DFT-PBE run on GaAlP2 (R3m), neutral P vacancy (next to 3 Al and 1 Ga), 28-atom cell, from the pure elements finished: formation enthalpy = 4.09 eV
DFT (r2SCAN) run on Hf2N3Zr2(11-20) (R3m), film thickness 6.4 Å finished: vacuum work function = 3.43 eV
DFT-PBEsol run on Hg4Te5Zn (Cm), neutral Te vacancy (V_Te) (site 2 of 5), calculated in a cell of 30 atoms finished: calculated gap between the highest occupied and lowest unoccupied levels = 0.069 eV
DFT-PBE run on 1T-HfSe2 (P-3m1), freestanding sheet, 2 monolayers finished: electron affinity = 5.00 eV
DFT-PBEsol run on HgSe2Zn(11-20) (R3m), film thickness 4.1 Å finished: ionization energy = 5.61 eV
SevenNet-0 (machine-learned potential) run on B20 RuGe (P213), (001) surface, 4.8 Å film finished: surface energy σ = 1.01 J/m2
RPBE run on WC-type NNb(11-20), film thickness 14.8 Å finished: vacuum work function = 3.93 eV; vs lab value: NNb (phase not stated): work function = 3.92 eV
PBE+D3(BJ) run on CdBiO2Cl (P21/m), sheet, 1 layer finished: calculated E_g (direct) = 3.209 eV
MACE-MPA-0 (machine-learned potential) run on AlN2Nb(11-20) (P-3m1), film thickness 5.8 Å finished: surface energy σ = 1.90 J/m2
DFT-PBE run on Pb2SSe (P4/mmm), neutral Se antisite on the Pb site (Se_Pb) (next to 2 S and 4 Se), calculated in a cell of 32 atoms (remark: doubtful: the moment doesn't fit the electron count, so bands are partly filled on this k-mesh) finished: net spin magnetic moment per cell = 0.667 μ_B, maximum local spin moment = 0.288 μ_B
PET-OMat-S (machine-learned potential) run on BrCaCl (P2/m) finished: E_f = -2.38 eV/atom
DFT-PBEsol run on alpha-Si3N4 (P31c), Al substituting for Si (site 2 of 2), 1 in 12 (remark: doubtful) finished: net spin magnetic moment per cell = 0.467 μ_B, maximum local spin moment = 0.059 μ_B
DFT (r2SCAN) run on Ti6CN5 (P-1), Se substituting for N (site 1 of 3), 1 in 10 finished: substitution energy E_sub = 4.97 eV
DFT-PBE run on BiLi2NbO6 (R-3) finished: static dielectric constant ε_0 = 45.2
DFT (LDA) run on AsSb (R3m), neutral Sb vacancy (V_Sb), calculated in a cell of 32 atoms finished: electronic density of states near the Fermi level (within about 0.4 eV) = 0.305 states/eV per atom
PBE+D3 run on CdO (F-43m), (110) surface, 9.0 Å film finished: calculated band gap E_g = 0.53 eV; vs lab value: bulk CdO (phase not stated): band gap = 0.84 eV (100 K, indirect, thermoreflectance)
DFT (r2SCAN) run on Cu3SbSe4 (I-42m), Sn substituting for Sb, 1 in 4 finished: length of lattice vector a = 5.651 angstrom, unit cell dimension c = 11.30 angstrom, average distance from the dopant site to its 4 nearest neighbors = 2.579 angstrom, volume change per atom = -0.399 %
DFT-PBE run on CNNbZr (P4/mmm), neutral N antisite on the C site (N_C), 32 atoms per supercell, pure elements as reference finished: formation enthalpy = -1.52 eV
DFT (r2SCAN) run on oP10-B4Cr finished: length of lattice vector a = 4.711 angstrom, lattice constant b = 5.452 angstrom, unit cell dimension c = 2.848 angstrom, crystallographic density D_x = 4.324 g/cc, average distance from each atom to its closest neighbor = 1.788 angstrom, minimum atomic pair distance r_min = 1.725 angstrom; vs lab value: a = 4.747, b = 5.48, c = 2.868 Å (single crystal, single-crystal X-ray diffraction, on the paper's own axes), density = 4.25 g/cm³ (theoretical density)
DFT (LDA) run on GeSi3TiZr(100) (C2), film thickness 6.5 Å finished: average distance from each atom to its closest neighbor = 2.531 angstrom, geometric slab thickness excluding atomic radii = 4.570 angstrom, minimum atomic pair distance r_min = 2.459 angstrom
vdW-DF-cx run on GaMg2Ni3 (R-3m) finished: electronic density of states near the Fermi level (within about 0.4 eV) = 0.552 states/eV per atom
DFT-PBEsol run on AgBiS2 (R-3m), neutral Ag self-interstitial (Ag_i), calculated in a cell of 28 atoms finished: largest atomic shift in the host crystal = 0.431 angstrom
PBE+D4 run on δ-GaSe (P6_3mc), freestanding sheet, 2 monolayers finished: electron affinity = 4.10 eV; vs lab value: GaSe (phase not stated): electron affinity = 3.35 eV
DFT (LDA) run on Na2NbO6Ta (P4/m) finished: CBM effective mass = 0.40 m0